With r²SCAN+rVV10, we obtain for Eu3BiN (Pm-3m) an enthalpy of formation of -1.21 eV/atom.

Calculations on Eu2GeSe4 (P21) with r2SCAN yield a maximum on-site magnetic moment of 6.88 μ_B, a μ_0M of 0.83 T and an energy by which FM order is favored over the best competing order of 1 meV per magnetic atom. Measurements on it find an ordered moment of 6.92 μB (for Eu, 2.2 K, saturation magnetisation at 5.5 T).